Calculations on ordered Mg0.5Zn0.5Te in P3m1 (+2.4% biaxial strain in the (0001) plane) with PBEsol yield a directional harmonic mean hole mass ⟨1/m_h*⟩⁻¹ of 0.315 m₀, a strain energy E_s of 7.384 meV/atom and a mean in-plane stress σ_∥ (positive = tensile) of 1.734 GPa.
With vdW-DF-cx, we obtain for Cu2NF in P-4m2 a density of states within about 0.2 eV of the Fermi energy of 0.312 states/eV per atom and a ⟨v_F⟩ of 3.560 10⁵ m/s.
Calculations on ThAu2 in P6/mmm (at 3 GPa) with PBEsol yield a lowest optical-branch frequency at the BZ center (negative for an imaginary mode) of 68.78 cm⁻¹.
With PW91, we obtain for B20 NiSi in P213 (+1.2% biaxial strain in the (001) plane) a calculated bandgap of 0.00 eV. Measurements on unstrained NiSi (Pnma) find a band gap of 0 eV (metallic, no gap).
Calculations on FeCoMnNi in Pmmm (on the lattice of FeCoPtNi) with RPBE yield a magnetization M of 2.16 μB per atom. Measurements on unstrained FeCoMnNi (fcc, Fm-3m) find a saturation moment per atom of 0.19 μB (as-cast, not at 0 K).
With LDA, we obtain for defect chalcopyrite zinc indium telluride (+1% biaxial strain in the (001) plane, other dimensions held) an avg. NN distance r_NN of 2.680 angstrom, a shortest center-to-vertex distance in the Zn coordination polyhedron of 2.634 angstrom and a longest Zn bond length in the first coordination shell of 2.634 angstrom.
Calculations on Hf2ZrNbO8 in Pmm2 (-1% biaxial strain in the (001) plane) with PBE yield a cell volume per atom of 11.0 Å^3/atom.
With GFN1-xTB (tight binding), we obtain for ordered Ga0.875Al0.125P0.375As0.625 in Cm (-3% uniaxial strain along [001]) a strain energy E_s of 5.763 meV/atom and a longitudinal stress in uniaxial tension (+) or compression (−) of -2.666 GPa.
Calculations on Ni6CuAl in P4/mmm with PBEsol yield a magnetization M of 0.26 μB per atom.
With PBEsol, we obtain for Ge3SSe2 in I4/mmm a mass per unit volume of 5.448 g cm⁻³, an avg. NN distance r_NN of 2.703 angstrom, a lattice parameter a of 3.886 angstrom, a lattice parameter c of 16.47 angstrom and an average distance from the Ge site to its 6 nearest neighbors of 2.747 angstrom.
Calculations on CaMg2Bi2 in P-3m1 with HSE06@PBE yield a calculated bandgap of 1.17 eV.
Calculations on LaBiAl2O6 in P4_2/mcm (-2% biaxial strain in the (001) plane) with PBEsol yield a directional harmonic mean hole mass ⟨1/m_h*⟩⁻¹ of 0.614 m₀, a strain energy E_s of 10.16 meV/atom and a mean in-plane stress σ_∥ (positive = tensile) of -7.543 GPa.
Calculations on Cd3Zn3C2Te2 in Cmm2 (+3.6% biaxial strain in the (001) plane, other dimensions held) with PBE (remark: doubtful) yield a density of states within about 0.2 eV of the Fermi energy of 0.237 states/eV per atom.
With r2SCAN, we obtain for an isolated sheet of tantalum disulfide a density of states within about 0.2 eV of the Fermi energy of 0.736 states/eV per atom.
Calculations on FeCo2NiB4 in Pm (+1% biaxial strain in the (010) plane) with PBEsol (remark: doubtful) yield a density of states within about 0.2 eV of the Fermi energy of 0.280 states/eV per atom.
Calculations on Mg3ZrSn2O9 in P-3m1 with r2SCAN yield an enthalpy of formation of -2.12 eV per atom.
With RPBE, we obtain for PtPdSi in Pm an enthalpy of formation of -0.64 eV per atom.
With HSEsol, we obtain for lanthanum scandate in P3m1 a calculated minimum direct energy gap of 5.229 eV. Measurements on LaScO3 (Pnma) find a band gap of 6.0 eV (onset of optical conductivity).
With PBE, we obtain for VMoN2 in R-3m (remark: doubtful) a cell volume per atom of 9.4 Å^3/atom.
Calculations on HfNF in F-43m with GW (G0W0@LDA) yield a calculated minimum direct energy gap of 5.665 eV.
Calculations on Ba2SrSn3O9 in P4/mmm (-1.5% biaxial strain in the (001) plane) with PBEsol yield a cell volume per atom of 13.5 Å^3/atom.
Calculations on AgInBi2 in C2/m (on the lattice of AgInSn2) with AM05 yield a density of states within about 0.2 eV of the Fermi energy of 0.401 states/eV per atom and a ⟨v_F⟩ of 10.68 10⁵ m/s.
With LDA, we obtain for lithium gallate in P4/mmm (-1.6% uniaxial strain along [001]) (remark: doubtful) a directional harmonic mean hole mass ⟨1/m_h*⟩⁻¹ of 1.133 m₀.
With WC, we obtain for ordered Hf0.5Zr0.5O2 in P-4m2 (+1% biaxial strain in the (001) plane) a strain energy E_s of 4.008 meV/atom and a mean in-plane stress σ_∥ (positive = tensile) of 5.757 GPa.